Computed values

formula  symmetry  case  functional  remark  result  lab value
MgIrCuGa  F-43m  -  rVV10+SOC  -  bulk modulus 128 GPa  -
fcc Cu  -  -1% [110] uniaxial strain  EAM (force field)  -  volume 11.8 Å³/atom  unstrained Cu (Fm-3m): volume = 11.60 Å³/atom (diffraction)
CuNa$_{2}$PS$_{4}$  I$\bar{4}$2m, #121  -  PET-OMat-S (machine-learned potential)  without LO-TO splitting  highest zone-center phonon frequency 503 cm-1  -
beta-Y$_{2}$Si$_{2}$O$_{7}$  C2/m, #12  -  mBEEF  -  calculated band gap 5.81 eV  -
ordered Hg$_{0.25}$Zn$_{0.75}$S$_{0.5}$Se$_{0.5}$  P3m1, #156  -  HSE06  -  calculated band gap 1.81 eV  -
Li2SiF6  P-31m  on the lattice of Li2TiF6  PBEsol  without LO-TO splitting  highest zone-center phonon frequency 664 cm-1  -
ordered Ba$_{0.375}$Sr$_{0.625}$Sn$_{2}$  Pm, #6  -  optB88-vdW  doubtful: it includes the strain energy of another functional's geometry  energy of mixing from BaSn2 and SrSn2 in the Pnma structure 23.72 meV/atom  -
PtAg  P-3m1  -  optPBE-vdW  -  calculated band gap 0.00 eV  -
Ni$_{2}$Nb  P6/mmm, #191  -  PBEsol  -  elastic Debye temperature 322.4 K  -
NiPtMoV  Pmmm, #47  -  PBEsol  -  density of states within about 0.2 eV of the Fermi level 0.898 states/eV per atom; mean Fermi velocity 3.254 10⁵ m/s; shear modulus (Hill average) 124.0 GPa; Young's modulus (Hill average) 321.8 GPa; Drude plasma energy (mean over directions) 5.421 eV; resistivity times mean free path, ρλ (mean over directions) 8.038 10⁻¹⁶ Ω m²  -
MgHg2Zn5Se8  P3m1  -  PBEsol  -  formation energy -0.60 eV/atom  -
PdNiZr$_{4}$  P4/mmm, #123  -  EAM (force field)  -  shear modulus (Hill average) 33.90 GPa; Young's modulus (Hill average) 92.87 GPa; elastic constant C11 144.0 GPa; elastic constant C12 91.43 GPa; elastic constant C13 116.6 GPa; elastic constant C33 143.5 GPa  -
Bi$_{3}$Ba$_{2}$  Immm, #71  biaxial ε$_{∥}$ = -2%, (001) plane  MACE-MPA-0 (machine-learned potential)  -  energy relative to the unstrained cell 8.288 meV/atom; mean in-plane stress, positive in tension -1.713 GPa  -
AlBaF$_{6}$  Fm$\bar{3}$m, #225  -  HSEsol  -  calculated band gap 0.00 eV  -
TaW2Ga  P4/mmm  on the lattice of TaV2Ga  PBEsol  -  phonon-limited resistivity at 300 K 22.8 μΩ cm  -
SnS$_{2}$  R$\bar{3}$m, #166  -  PET-OMAD-S+D3(BJ) (machine-learned potential)  -  formation energy -0.60 eV/atom  SnS2 (P-3m1): formation enthalpy = -153.6 kJ/mol, or -0.5307 eV/atom (298 K)